Calculated properties

crystal  symmetry  system  theory  remark  result  measured
tetragonal AlAgMg₂S₄  I4̄2m  (100) facet, 11.3 Å film  r²SCAN+rVV10  -  electron affinity 4.51 eV  -
tetragonal zirconium germanate  I4₁/a  -  PBEsol  -  elastic constant C44 74.24 GPa; Poisson's ratio (Hill average) 0.321; longitudinal speed of sound in a polycrystal 7.538 km/s; transverse speed of sound in a polycrystal 3.874 km/s; elastic Debye temperature 591.8 K  -
CoCu6  R-3m  -  PET-OMat-S (machine-learned potential)  -  lowest optical phonon at the zone centre (negative if imaginary) 48.92 cm⁻¹  -
rhombohedral AlHf₆N  R3̄  (112̄0) facet, 12.4 Å film  PET-OMAD-S (machine-learned potential)  -  surface energy 1.98 J/m²  -
L21 AlCo₂Ti  -  strontium-for-titanium substitution, 1 in 8  r2SCAN  -  lattice constant a 5.862 Å; mean distance from the doped site to its 8 nearest neighbours 2.684 Å; change in volume per atom 3.281 %  -
triclinic TiZr₃N₄  P1̄  neutral vacant zirconium site (site 2 of 2), 32-atom cell  r2SCAN  -  density of states within about 0.4 eV of the Fermi level 0.303 states/eV per atom  -
Mg4YAg  Pmma  (001) surface, 15.3 Å film  r2SCAN  -  surface energy 1.00 J/m²  -
cubic Mo₅Ta₃  Im3̄m  neutral hydrogen in an interstitial position, 32-atom cell, Ta-rich  mBEEF  doubtful: it includes the strain energy of another functional's geometry  formation energy 0.18 eV  -
Ta8Cr  I4/mmm  (110) surface, 20.6 Å film  HISS  -  work function 5.12 eV  -
orthorhombic AuCs₄Br₃  Cmmm  neutral vacant bromine site (site 2 of 2), 32-atom cell, from the pure elements  HSE06  -  formation energy 4.18 eV  -
tetragonal Au₃V₂  P4/nmm  (110) facet, 4.6 Å film  PBEsol  not the ground state; doubtful: the cells may be in different spin or electronic states, so their differences needn't come from the stated change  magnetic moment 0.45 μB per atom  -
V2MoCo  Fm-3m  Nb substituting for V, 1 in 16  PBEsol  -  density of states within about 0.4 eV of the Fermi level 1.059 states/eV per atom; spin polarisation near the Fermi level 23.69 %; net spin moment of the cell 6.998 μB; largest spin moment on one atom 0.734 μB  -
rocksalt tin monoselenide  Fm3̄m  (001) facet, 14.9 Å film  r2SCAN  -  surface energy 0.19 J/m²  -
orthorhombic Ga₇Pt₂Sc  Fmmm  silicon-for-gallium substitution (12-fold site), 1 in 21  rev-vdW-DF2  -  density of states within about 0.4 eV of the Fermi level 0.285 states/eV per atom  -
cubic CoCaNaH₆  F4̄3m  neutral vacant sodium site, 36-atom cell, from the pure elements  r²SCAN+rVV10  doubtful: it includes the strain energy of another functional's geometry  formation energy 3.84 eV  -
tetragonal CuCs₅O₂Te  P4/mmm  mercury-for-copper substitution, 1 in 4  r2SCAN  -  substitution energy 1.41 eV  -
hexagonal close-packed nickel  -  substitutional zinc impurity, 1 in 36  PBEsol  -  substitution energy -0.49 eV  -
monoclinic LaLiC₂N₄  P2₁/m  sodium-for-lithium substitution, 1 in 4  LDA  doubtful: it includes the strain energy of another functional's geometry  substitution energy 0.81 eV  -
cubic copper(I) nitride  -  scandium-for-copper substitution, 1 in 24  r²SCAN+D3(BJ)  doubtful  substitution energy -1.07 eV  -
orthorhombic ZnCdMgSe₃  Imm2  (010) facet, 4.2 Å film  HISS  -  calculated smallest direct gap 3.548 eV  -
tetragonal zinc aluminum telluride  P4̄2m  gallium-for-aluminum substitution, 1 in 8  vdW-DF2  -  calculated widest gap near the Fermi level 0.907 eV; calculated gap between filled and empty levels 0.907 eV  -
monoclinic InPd₂SbBi  C2/m  -  r2SCAN  -  mean distance from Sb to its 9 nearest neighbours 3.095 Å  -
tetragonal Au₂Y₅Sb  I4/mcm  neutral yttrium self-interstitial, 32-atom cell  r2SCAN  -  density of states within about 0.4 eV of the Fermi level 0.738 states/eV per atom  -
Cu₂YSi₂  -  thin (100)-oriented layer, about 8 Å thick  OFR2  -  density of states within about 0.2 eV of the Fermi level 0.421 states/eV per atom  -
monoclinic barium disulfide  C2/c  (010) facet, 4.7 Å film  SCAN  -  calculated band gap 2.38 eV  BaS2 (C2/c): band gap 2.72 eV (nanostructure, diffuse reflectance)
tetragonal AlCuPd₂  I4/mmm  (100) facet, 8.0 Å film  r²SCAN+D3(BJ)-ATM  -  work function 4.64 eV  -
VHf2Se2S4  C2/m  -  r²SCAN+rVV10  doubtful  density of states within about 0.4 eV of the Fermi level 0.349 states/eV per atom  -
D03 Fe₃Ge  -  platinum-for-germanium substitution, 1 in 8  r2SCAN  -  substitution energy -0.43 eV  -
monoclinic Mo₃TiS₇Se  Pm  arsenic-for-sulfur substitution (site 6 of 7), 1 in 28  rVV10  -  density of states within about 0.4 eV of the Fermi level 0.351 states/eV per atom  -
tetragonal FeTa₄P  P4/mcc  tungsten-for-tantalum substitution, 1 in 16  PBEsol+DMFT  -  largest lasting moment of a d shell in the paramagnet 0.183 μB; largest instantaneous moment of a d shell 1.732 μB  -
rhombohedral CdSrSbBr  R3̄m  -  r²SCAN+D3(BJ)  -  lattice constant a 4.734 Å; lattice constant c 39.34 Å  -
tetragonal MnCuCs₂Cl₆  I4/mmm  (100) facet, 14.4 Å film  HSE06  -  largest spin moment on one atom 4.497 μB  -